Computed values

We ran DFT-PBEsol on CoFeLa2Si2 (space group P-4m2) (-2.25% (001) biaxial strain) and found that its lattice constant a is 3.894 Å, its unit-cell edge length c is 7.414 Å, its density is 6.628 g/cm^3, its average distance from each atom to its closest neighbor is 2.508 Å, its smallest first-neighbour distance of iron is 2.263 Å and its distance from Fe to its farthest first-shell neighbor is 2.263 Å.
When LuRbAsI (space group R3m) (4 GPa) is calculated with DFT-PBEsol, the lattice constant a is 4.119 Å, the unit-cell edge length c is 24.10 Å, the density is 6.503 g/cm^3, the average distance from each atom to its closest neighbor is 2.932 Å, the smallest first-neighbour distance of lutetium is 2.673 Å and the distance from Lu to its farthest first-shell neighbor is 2.673 Å.
In experiments on Si2CN4 (Aea2), a = 5.44, b = 13.58, c = 4.81 Å (powder, diffraction, on the paper's own axes). We ran DFT-PBEsol on Si2CN4 (space group Aea2) (-2.4% biaxial strain in the (001) plane) and found that its lattice constant a is 5.376 Å, its b lattice parameter is 13.67 Å, its unit-cell edge length c is 4.883 Å, its density is 2.299 g/cm^3, its average distance from each atom to its closest neighbor is 1.492 Å and its smallest first-neighbour distance of silicon is 1.688 Å.
We ran DFT (r2SCAN) on ordered Ta2.5Nb0.5CN2 (space group Cm) and found that its lattice constant a is 10.49 Å, its b lattice parameter is 5.847 Å, its unit-cell edge length c is 5.248 Å, its density is 12.78 g/cm^3, its average distance from each atom to its closest neighbor is 2.094 Å and its conventional unit-cell parameter β is 119.5 degrees.
When MoTa (space group Cmmm) (+1.5% (100) biaxial strain) is calculated with DFT-PBE, the lattice constant a is 3.197 Å, the b lattice parameter is 4.730 Å, the unit-cell edge length c is 4.548 Å, the density is 13.37 g/cm^3, the average distance from each atom to its closest neighbor is 2.779 Å and the smallest first-neighbour distance of molybdenum is 2.779 Å.
Experimentally, unstrained AgSrSF (P4/nmm) has a = 4.059 Å. We ran DFT-PBEsol on AgSrSF (space group P4/nmm) (-3.6% [001] uniaxial strain) and found that its lattice constant a is 4.087 Å, its unit-cell edge length c is 8.593 Å, its density is 5.705 g/cm^3, its average distance from each atom to its closest neighbor is 2.544 Å, its smallest first-neighbour distance of fluorine is 2.458 Å and its distance from F to its farthest first-shell neighbor is 2.458 Å.
When Hf2Ba2P3Cl3 (space group P-6m2) (-4.5% (0001) biaxial strain) is calculated with DFT-PBEsol, the lattice constant a is 6.386 Å, the unit-cell edge length c is 6.281 Å, the density is 6.220 g/cm^3, the average distance from each atom to its closest neighbor is 2.696 Å, the smallest first-neighbour distance of hafnium is 2.546 Å and the distance from Hf to its farthest first-shell neighbor is 2.754 Å.
Experimentally, ZrO2 (Pca21) has a = 5.26, b = 5.068, c = 5.077 Å (diffraction, on the paper's own axes). Experimentally, unstrained ZrO2 (monoclinic, P21/c) has a density of 5.83 g/cm³. When ZrO2 (space group Pca2_1) (-2.4% (100) biaxial strain) is calculated with DFT-PBE, the lattice constant a is 5.410 Å, the b lattice parameter is 4.976 Å, the unit-cell edge length c is 5.005 Å, the density is 6.074 g/cm^3, the average distance from each atom to its closest neighbor is 2.057 Å and the smallest first-neighbour distance of zirconium is 2.024 Å.
We ran DFT (r2SCAN) on CuAgCr2Ti2S8 (space group Imm2) and found that its lattice constant a is 7.089 Å, its b lattice parameter is 7.200 Å, its unit-cell edge length c is 10.07 Å, its density is 4.057 g/cm^3, its average distance from each atom to its closest neighbor is 2.358 Å and its smallest first-neighbour distance of silver is 2.410 Å.
We ran DFT-PBEsol on AlGa5P6 (space group Pm) (+3% (001) biaxial strain) and found that its lattice constant a is 6.863 Å, its b lattice parameter is 3.965 Å, its unit-cell edge length c is 9.299 Å, its density is 3.684 g/cm^3, its average distance from each atom to its closest neighbor is 2.361 Å and its smallest first-neighbour distance of phosphorus is 2.357 Å.
We ran DFT-PBEsol on Al5Ta (space group R-3c) and found that its lattice constant a is 5.009 Å, its unit-cell edge length c is 26.45 Å, its density is 5.476 g/cm^3, its average distance from each atom to its closest neighbor is 2.736 Å, its smallest first-neighbour distance of tantalum is 2.748 Å and its distance from Ta to its farthest first-shell neighbor is 2.893 Å.
We ran DFT-PBEsol on Ag3Ni (space group P4/mmm) (-1% [110] uniaxial strain) and found that its lattice constant a is 2.804 Å, its unit-cell edge length c is 7.622 Å, its density is 10.60 g/cm^3, its average distance from each atom to its closest neighbor is 2.670 Å, its smallest first-neighbour distance of nickel is 2.626 Å and its distance from Ni to its farthest first-shell neighbor is 2.804 Å.
We ran DFT-PBE on ordered VTa0.5Nb0.5O4 (space group C2/m) (-3% [100] uniaxial strain) and found that its lattice constant a is 9.159 Å, its b lattice parameter is 6.068 Å, its unit-cell edge length c is 4.804 Å, its density is 6.267 g/cm^3, its average distance from each atom to its closest neighbor is 1.999 Å and its smallest first-neighbour distance of niobium is 1.994 Å.
When PbSi5Ge4C2 (space group Cm) (+0.5% (001) biaxial strain) is calculated with DFT (r2SCAN), the lattice constant a is 16.50 Å, the b lattice parameter is 3.752 Å, the unit-cell edge length c is 7.471 Å, the density is 4.872 g/cm^3, the average distance from each atom to its closest neighbor is 2.143 Å and the smallest first-neighbour distance of lead is 2.383 Å.
Measurements on Sn3N4 (γ, spinel, Fd-3m) at ambient pressure find a density of 7.42 g/cm³. We ran DFT-PBEsol on Sn3N4 (space group P6_3/m) (20 GPa, relaxed from P63/m) and found that its lattice constant a is 8.374 Å, its unit-cell edge length c is 3.339 Å, its density is 6.751 g/cm^3, its average distance from each atom to its closest neighbor is 1.957 Å and its smallest separation between any tin atom and another atom is 1.952 Å.
We ran DFT-PBE on PdCo4 (space group Cmcm) (+3% [100] uniaxial strain) and found that its lattice constant a is 13.52 Å, its b lattice parameter is 4.355 Å, its unit-cell edge length c is 4.083 Å, its density is 9.450 g/cm^3, its average distance from each atom to its closest neighbor is 2.481 Å and its smallest first-neighbour distance of cobalt is 2.455 Å.
We ran DFT-PBEsol on MoPbLi2Se4 (space group Pmm2) (2 GPa) and found that its lattice constant a is 3.819 Å, its b lattice parameter is 5.161 Å, its unit-cell edge length c is 8.418 Å, its density is 6.335 g/cm^3, its average distance from each atom to its closest neighbor is 2.587 Å and its average Mo-site bond length (6 nearest neighbors) is 2.566 Å.
We ran DFT-PBEsol on ordered Sn0.5Ge0.25Si0.25O2 (space group C2) and found that its lattice constant a is 7.039 Å, its b lattice parameter is 7.027 Å, its unit-cell edge length c is 7.668 Å, its density is 4.081 g/cm^3, its average distance from each atom to its closest neighbor is 1.741 Å and its conventional unit-cell parameter β is 90.36 degrees.
When RuHfPb2O6 (space group P4/mmm) (6 GPa) is calculated with DFT-PBE, the lattice constant a is 4.030 Å, the unit-cell edge length c is 8.080 Å, the density is 9.997 g/cm^3, the average distance from each atom to its closest neighbor is 2.160 Å, the smallest first-neighbour distance of ruthenium is 1.969 Å and the distance from Ru to its farthest first-shell neighbor is 2.015 Å.
When Co2Mn2N (space group P4/mmm) is calculated with DFT-PBEsol, the lattice constant a is 3.715 Å, the unit-cell edge length c is 3.658 Å, the density is 7.953 g/cm^3, the average distance from each atom to its closest neighbor is 1.996 Å, the smallest first-neighbour distance of cobalt is 1.829 Å and the distance from Co to its farthest first-shell neighbor is 2.627 Å.
In the lab, Zr0.5Ti0.5O2 (orthorhombic, Pbcn) shows a density of 5.15 g/cm³ (theoretical density from unit cell). We ran DFT-PBEsol on ordered Zr0.5Ti0.5O2 (space group P2/c) and found that its lattice constant a is 5.477 Å, its b lattice parameter is 5.494 Å, its unit-cell edge length c is 5.761 Å, its density is 4.400 g/cm^3, its average distance from each atom to its closest neighbor is 1.947 Å and its conventional unit-cell parameter β is 117.8 degrees.
When In3GaSe4 (space group I422) (-1.2% biaxial strain in the (110) plane) is calculated with DFT-PBEsol, the lattice constant a is 7.774 Å, the unit-cell edge length c is 6.612 Å, the density is 6.069 g/cm^3, the average distance from each atom to its closest neighbor is 2.777 Å, the smallest first-neighbour distance of selenium is 2.612 Å and the distance from Se to its farthest first-shell neighbor is 2.617 Å.
When ScSbSeTe2 (space group R3m) (-3% biaxial strain in the (0001) plane) is calculated with PBE+D3(BJ), the lattice constant a is 3.934 Å, the unit-cell edge length c is 29.87 Å, the density is 6.232 g/cm^3, the average distance from each atom to its closest neighbor is 2.834 Å, the smallest first-neighbour distance of selenium is 2.754 Å and the distance from Se to its farthest first-shell neighbor is 3.101 Å.
We ran rev-vdW-DF2 on Sn2PF (space group Pmn21) and found that its lattice constant a is 3.897 Å, its b lattice parameter is 9.934 Å, its unit-cell edge length c is 4.968 Å, its density is 4.963 g/cm^3 and its average distance from each atom to its closest neighbor is 2.455 Å.
When Al4CuRu (space group Cmmm) (+2% (100) biaxial strain) is calculated with DFT (LDA), the lattice constant a is 4.325 Å, the b lattice parameter is 8.484 Å, the unit-cell edge length c is 4.552 Å, the density is 5.418 g/cm^3, the average distance from each atom to its closest neighbor is 2.539 Å and the smallest first-neighbour distance of copper is 2.521 Å.
When Al3NiBa2O8 (space group P2_1) is calculated with PBE+U, the lattice constant a is 5.346 Å, the b lattice parameter is 9.161 Å, the unit-cell edge length c is 8.862 Å and the conventional unit-cell parameter β is 92.30 degrees.
In the lab, unstrained ZnLiPS4 (I-4) shows a = 5.738, c = 8.914 Å (diffraction). We ran DFT-PBEsol on ZnLiPS4 (space group I-4) (-4.5% (001) biaxial strain) and found that its lattice constant a is 5.466 Å, its unit-cell edge length c is 9.406 Å, its density is 2.737 g/cm^3, its average distance from each atom to its closest neighbor is 2.133 Å, its smallest first-neighbour distance of phosphorus is 2.050 Å and its distance from P to its farthest first-shell neighbor is 2.050 Å.
When Al8Ni7Co (space group Pmmm) (+0.5% (001) biaxial strain) is calculated with DFT-PBE, the lattice constant a is 2.927 Å, the b lattice parameter is 5.760 Å, the unit-cell edge length c is 11.48 Å, the density is 5.883 g/cm^3, the average distance from each atom to its closest neighbor is 2.501 Å and the smallest first-neighbour distance of nickel is 2.499 Å.
When NiPdSi2 (space group Pmn2_1) (-1.2% (010) biaxial strain) is calculated with DFT-PBEsol, the lattice constant a is 3.357 Å, the b lattice parameter is 5.424 Å, the unit-cell edge length c is 5.751 Å, the density is 7.017 g/cm^3, the average distance from each atom to its closest neighbor is 2.324 Å and the smallest first-neighbour distance of nickel is 2.317 Å.
We ran DFT (r2SCAN) on ordered Ge0.375Si0.625 (space group Amm2) (+4.5% (001) biaxial strain) and found that its lattice constant a is 4.081 Å, its b lattice parameter is 8.153 Å, its unit-cell edge length c is 10.66 Å, its density is 3.356 g/cm^3, its average distance from each atom to its closest neighbor is 2.422 Å and its smallest first-neighbour distance of germanium is 2.434 Å.
When ordered CdS0.4Se0.4Te0.2 (space group I-4m2) (2 GPa) is calculated with DFT-PBEsol, the lattice constant a is 4.257 Å, the unit-cell edge length c is 29.80 Å, the density is 5.607 g/cm^3, the average distance from each atom to its closest neighbor is 2.570 Å, the smallest first-neighbour distance of sulfur is 2.522 Å and the distance from S to its farthest first-shell neighbor is 2.525 Å.
Experiment gives unstrained Cs3Sb2I9 (P-3m1) a = 8.435, c = 10.39 Å (diffraction). We ran DFT-PBE on Cs3Sb2I9 (space group P-3m1) (+1.6% (0001) biaxial strain) and found that its lattice constant a is 8.802 Å, its unit-cell edge length c is 10.52 Å, its density is 4.197 g/cm^3, its average distance from each atom to its closest neighbor is 3.274 Å, its smallest first-neighbour distance of iodine is 2.917 Å and its distance from I to its farthest first-shell neighbor is 3.195 Å.